Simulation summary

crystal; symmetry; system; functional; remark; result; measured
CaRuC; No. 129; -; WC; -; calculated E_gap 0.00 eV; -
Ti₆TlSnC₂; No. 225; -; MGGAC; -; electronic density of states near the Fermi level (within about 0.4 eV) 0.852 states/eV per atom; -
Sc₂Ti₆As₃P; No. 38; -; r2SCAN meta-GGA; -; formation energy -1.05 eV atom⁻¹; -
Ru₂CoCuAl₂(101) surface; No. 123; d_slab = 8.3 Å; SG4; doubtful: it includes the strain energy of another functional's geometry; γ_surf 2.72 J m-2; -
Zr₂NbTe₆; No. 12; -; r2SCAN+D3(BJ); -; average interlayer spacing 7.005 angstrom; -
VNbO₄; No. 13; S on the O site (S_O) (next to 2 Nb and 1 V), 1 of 16 replaced; r2SCAN+rVV10; doubtful: it includes the strain energy of another functional's geometry; substitution energy 4.14 eV; -
changchengite (IrBiS); -; -; r2SCAN meta-GGA; -; formation energy -0.35 eV atom⁻¹; -
Ti₄AgAu₃Zn₈; No. 139; -; MACE-MPA-0 (machine-learned potential); -; bulk modulus B 113 GPa; -
GaB₄As₅(100) surface; No. 44; d_slab = 5.2 Å; PBEsol+D3(BJ); doubtful: it includes the strain energy of another functional's geometry; γ_surf 1.60 J m-2; -
La₂GaAl₇; No. 115; Tl on the Al site (TlAl) (site 3 of 5), 2.86% Tl doping; r2SCAN meta-GGA; -; electronic density of states near the Fermi level (within about 0.4 eV) 0.461 states/eV per atom; -
chalcopyrite copper gallium diselenide(110) surface; No. 122; d_slab = 4.0 Å; PBEsol+D3; -; γ_surf 0.63 J m-2; -
LuInI₆; No. 5; two-dimensional crystal, layer number N = 1; HSE06+D3; -; cleaving energy 0.12 J m-2; -
BaSr₃Pd; No. 221; -; PET-OMat-S (machine-learned potential); -; "Voigt–Reuss–Hill shear modulus 9.71 GPa; Hill Young's modulus EH 24.81 GPa; elastic stiffness constant C11 34.27 GPa; elastic stiffness constant C12 10.80 GPa; elastic stiffness constant C44 8.55 GPa; VRH Poisson's ratio 0.278"; -
TaAlN₂(112̄0) surface; No. 156; d_slab = 7.8 Å; HSE06 hybrid DFT; -; calculated E_gap 0.00 eV; -
MnNiN₂; No. 122; Cu on the Ni site (CuNi), 1 of 8 replaced; optB88-vdW; -; electronic density of states near the Fermi level (within about 0.4 eV) 0.706 states/eV per atom; -
ScSbSeTe₂; -; Br on the Se site (BrSe) in a sheet, 1 of 4 replaced; DFT (PBEsol); -; substitution energy 0.42 eV; -
PtAu₃(100) surface; No. 139; d_slab = 8.2 Å; r2SCAN meta-GGA; -; work function 5.29 eV; -
Ru₂CuAl₃(100) surface; No. 51; d_slab = 10.4 Å; r2SCAN+SOC; -; work function 4.81 eV; -
ZrIn₃(100) surface; No. 139; d_slab = 4.2 Å; CHGNet 0.3.0 (machine-learned potential); -; γ_surf 0.50 J m-2; -
Ca3Ga2Ge4; C2/m; (010) surface, 8.2 Å film; PET-MAD-S 1.6 (machine-learned potential); -; γ_surf 0.92 J m-2; -
Fe2CoAl4; I4/mmm; Sn substituting for Al, 1 in 16; MACE-MPA-0 (machine-learned potential); -; substitution energy 1.24 eV; -
Cs2CdGeTe4; I-42m; -; PET-MAD-S 1.6 (machine-learned potential); -; cell volume per atom 39.1 Å³/atom; -
Hf4AuZnC2; P-6m2; O substituting for C, 1 in 8; v2-sregTM; -; electronic density of states near the Fermi level (within about 0.4 eV) 0.557 states/eV per atom; -
PtPd5; C2/m; (010) surface, 12.4 Å film; DFT (PBEsol); -; γ_surf 1.99 J m-2; -
LaAuGa5; P4/mmm; neutral Au vacancy, 28-atom cell, from the pure elements; PET-OMat-S (machine-learned potential); -; E_f 1.39 eV; -
SrRh2Sn2; I4/mmm; -; MS-PBEl; doubtful: it includes the strain energy of another functional's geometry; formation energy -0.65 eV atom⁻¹; -
YBiO3; C2/c; Pb substituting for Bi, 1 in 8; DFT (PBEsol); -; "total spin moment per cell 1 μ_B; largest on-site spin moment 0.169 μ_B"; -
antimonselite (antimony selenide); -; -; PET-MAD-S 1.6+D3(BJ) (machine-learned potential); -; cell volume per atom 27.9 Å³/atom; volume 27.09 Å³/atom (diffraction)
Ta₃WRu₂(001) surface; No. 74; d_slab = 20.1 Å; r2SCAN meta-GGA; -; electronic density of states near the Fermi level (within about 0.2 eV) 0.592 states/eV per atom; -
ZnMoN₂(112̄0) surface; No. 186; d_slab = 7.2 Å; HSEsol; doubtful: it includes the strain energy of another functional's geometry; γ_surf 2.86 J m-2; -
Ga₅Al₃N₆As₂; No. 156; -; r2SCAN meta-GGA; -; "lattice constant a 3.338 angstrom; lattice constant c 22.33 angstrom"; -
AgCu3; Imma; -; mBEEF; doubtful: it includes the strain energy of another functional's geometry; formation energy 0.07 eV atom⁻¹; -